Computed values

## RbBa$_{2}$IO$_{6}$ (space group Fm$\bar{3}$m)
hybrid DFT (HSE06) results
calculated energy band gap: 4.96 eV

## Ru(CN)$_{2}$ (space group P4$_{2}$/mnm)
DFT (r2SCAN) results
average volume per atom: 12.9 Å³ per atom

## Ta$_{5}$BAs$_{3}$ (space group P6$_{3}$/mcm)
DFT-PBE results
bulk modulus: 190 GPa

## UV2O6 (space group P-1)
r²SCAN+U results
density: 6.98 g/cm3
energy relative to the most stable decomposition products: 5 meV atom⁻¹

## AgUF$_{6}$ (space group P4$_{2}$/mcm)
DFT (r2SCAN) results
average volume per atom: 15.0 Å³ per atom

## LuAgSe$_{2}$ (space group P$\bar{3}$m1)
r²SCAN+rVV10 results
average volume per atom: 22.8 Å³ per atom

## KFe(CO$_{3}$)$_{2}$ (space group Pa$\bar{3}$)
DFT (r2SCAN) results
average volume per atom: 10.9 Å³ per atom

## Sr$_{2}$ZnF$_{6}$ (space group I4/mmm)
DFT (r2SCAN) results
E$_{form}$: -3.62 eV/atom

## Zr9Be8Si4Te3 (space group Cm)
DFT (r2SCAN) results
average volume per atom: 16.7 Å³ per atom

## LiRhAl$_{2}$ (space group Fm$\bar{3}$m)
DFT-PBE results
E$_{form}$: -0.70 eV/atom

## NaOH (space group Amm2)
r²SCAN+rVV10 results
average volume per atom: 9.3 Å³ per atom
experimental value: NaOH (P21/m): volume = 10.98 Å³/atom (diffraction)

## FeCrF$_{6}$ (space group P2$_{1}$/c)
r²SCAN+U results
E$_{form}$: -2.84 eV/atom

## 3R-MoSe$_{2}$
r²SCAN+D4 results
density: 6.69 g/cm3
energy relative to the most stable decomposition products: -237 meV atom⁻¹
experimental value: MoSe2 (P63/mmc): density = 6.9 g/cm³

## Hf$_{3}$Co$_{2}$PdSn$_{3}$ (space group P$\bar{6}$2m)
DFT (r2SCAN) results
calculated energy band gap: 0.00 eV

## Zr$_{2}$NiGa$_{8}$ (space group P4/mmm)
DFT (r2SCAN) results
density: 7.34 g/cm3
energy relative to the most stable decomposition products: 25 meV atom⁻¹
crystal binding energy relative to isolated atoms: 3.97 eV/atom
electronic density of states at the Fermi level N(E$_{F}$): 0.30 per eV per atom

## CuFeO(AsO$_{4}$) (space group Pnnm)
DFT (r2SCAN) results
density: 4.28 g/cm3
energy relative to the most stable decomposition products: -13 meV atom⁻¹
crystal binding energy relative to isolated atoms: 4.52 eV/atom